Simulation summary

With BLYP, we obtain for hcp Ag a bulk modulus of 78 GPa. Experiment gives Ag (fcc, Fm-3m) a bulk modulus of 101 GPa (298 K).
With GFN1-xTB (tight binding), we obtain for PbSi2N4 in #11 a bulk modulus of 104 GPa.
Calculations on LuCoMnO4 in #160 with PET-OMat-S (machine-learned potential) yield a bulk modulus of 150 GPa.
With PBE, we obtain for Ru in #225 a bulk modulus of 309 GPa. When Ru (P63/mmc) is measured, the bulk modulus is 320 GPa.
With RPBE, we obtain for Au a bulk modulus of 122 GPa. In the lab, it shows a bulk modulus of 167 GPa (fcc, ultrasonic).
With PET-MAD-S 1.6 (machine-learned potential), we obtain for AgY2Zn8In in #47 a bulk modulus of 79 GPa.
With MACE-MPA-0 (machine-learned potential), we obtain for Mo4GaAlC2 in #187 a bulk modulus of 182 GPa.
Calculations on cubic perovskite PbZrO3 with PBEsol yield a bulk modulus of 173 GPa. In the lab, PbZrO3 (Pbam) shows a bulk modulus of 102 GPa.
With PBEsol, we obtain for cubic Pt3Al a bulk modulus of 255 GPa.
Calculations on perovskite KMgF3 with PET-MAD-S 1.6 (machine-learned potential) yield a bulk modulus of 81 GPa. As measured, it has a bulk modulus of 75.1 GPa (adiabatic).
Calculations on Hg2MgTe3 in #156 with PBEsol yield a bulk modulus of 40 GPa.
With MACE-MPA-0 (machine-learned potential), we obtain for Sr2MgReO6 in #225 a bulk modulus of 126 GPa.